SevenNet-l3i5 (machine-learned potential) gives TiRuPtCu (Pmmm) (remark: doubtful: it relaxed to a cell whose proportions differ from the given one's by over 8%) a formation energy from the elements of -0.49 eV atom⁻¹.
DFT (PBE) predicts that Hf2N (P42/mnm) has a density of 13.20 g/cc, a mean NN distance of 2.234 Å, an a-axis length of 5.351 Å, a cell length c of 3.260 Å and a Hf–neighbour distance averaged over the 3 closest atoms of 2.244 Å.
MACE-MPA-0 (machine-learned potential) gives MnFeCoNi2 intermetallic (Pm) (superlattice, 1/1 stacking) a modulus of rigidity (Hill average) of 82.13 GPa, a Hill-averaged Young's modulus of 207.8 GPa, a Poisson's ratio νH in the Hill approximation of 0.265, a speed of sound (longitudinal, polycrystalline) of 5.550 km s⁻¹, a polycrystalline transverse sound velocity of 3.137 km s⁻¹ and a Debye temperature from elastic constants of 461.2 K.
DFT (PBEsol) predicts that HCdOCl (P63mc) has a theoretical band-gap energy of 2.36 eV.
SevenNet-0 (machine-learned potential) predicts that antiperovskite ZnCCo3 has a mean atomic volume of 10.5 A^3/atom.
HSE06 hybrid DFT gives Th2N2BrCl (P21/m) (superlattice, 2/2 stacking) a theoretical band-gap energy of 3.71 eV.
DFT (PBEsol) gives orthorhombic PtSi (Pnma) a formation energy from the elements of -0.74 eV atom⁻¹. In experiments on it, the formation enthalpy is -120 kJ/mol (298.15 K).
SevenNet-0+D3(BJ) (machine-learned potential) gives GaBP2O8 (P-4) (1 + 1 superlattice) a modulus of rigidity (Hill average) of 33.15 GPa, a Hill-averaged Young's modulus of 78.71 GPa, a Poisson's ratio νH in the Hill approximation of 0.187, a speed of sound (longitudinal, polycrystalline) of 5.323 km s⁻¹, a polycrystalline transverse sound velocity of 3.302 km s⁻¹ and a Debye temperature from elastic constants of 469.4 K.